orthorhombic SrH4O3 in Pmc21, no. 26, (100) in-plane biaxial strain of -0.8% by PBE+D3(BJ) → longest distance from H to its first shell of neighbours 1.017 Å, strain normal to the (100) plane 0.484 %
trigonal ordered In0.75Ga0.25Se0.75S0.25 in P3m1, no. 156, (0001) in-plane biaxial strain of -2% by HSE06 hybrid DFT → calculated band gap 1.59 eV
trigonal Y2Ge2Te5 in P3m1, no. 156, P3m1 ordering, 43% unlike pairs by rVV10 → density 5.440 g/cm³, mean distance to the nearest neighbour 2.987 Å
tetragonal nickel in I4/mmm, no. 139 by EAM (force field) → volume 10.9 Å³/atom; vs measured: Ni (Fm-3m): volume = 10.94 Å³/atom (293 K, diffraction)
Cd2ZnO3 in P-6m2 by optB86b-vdW → volume 14.5 Å³/atom
monoclinic Ni2Cu3 in C2/m, no. 12, [100] axis strained uniaxially by -2% by EAM (force field) → volume 11.5 Å³/atom
TiSi2O6 in C222 by DFT (PBE) → mean electron effective mass 3.22 m_e
trigonal TaSbF in P3m1, no. 156 by DFT-LDA → calculated band gap 0.00 eV
mixed-valence perovskite CsAuI3 by r2SCAN meta-GGA → calculated band gap 0.88 eV; vs measured: band gap = 1.31 eV (mixed-valence double perovskite, direct)
tetragonal ordered GaAs0.2Sb0.8 in I-4m2, no. 119, (110) in-plane biaxial strain of +1% by DFT (PBE) → energy relative to the unstrained cell 1.281 meV/atom, mean in-plane stress, positive in tension 0.780 GPa
YPb3 in Pm-3m by MACE-MPA-0 (machine-learned potential) → longitudinal speed of sound in a polycrystal 2.530 km/s, transverse speed of sound in a polycrystal 1.109 km/s, elastic Debye temperature 121.1 K
trigonal FeCo3Ni2 in P3m1, no. 156, using the FeCo3Pd2 cell parameters by DFT (PBEsol) → mean distance to the nearest neighbour 2.537 Å, mean distance from the Ni site to its 12 nearest neighbours 2.582 Å
γ-dicalcium silicate in Pnma, no. 62, (010) in-plane biaxial strain of +1.2% by rigid-ion Morse (force field) → energy relative to the unstrained cell 1.897 meV/atom, mean in-plane stress, positive in tension 1.807 GPa
HfPtS4, sheet, +1% biaxial strain in its plane by DFT (PBEsol) → energy relative to the unstrained cell 1.546 meV/atom, mean in-plane stress, positive in tension 0.817 N/m
K2TaBiO6 in Amm2 by SevenNet-l3i5 (machine-learned potential) → volume 14.4 Å³/atom
orthorhombic GeSiCSn in Pmn21, no. 31, [001] axis strained uniaxially by +2% by DFT-LDA → volume 17.7 Å³/atom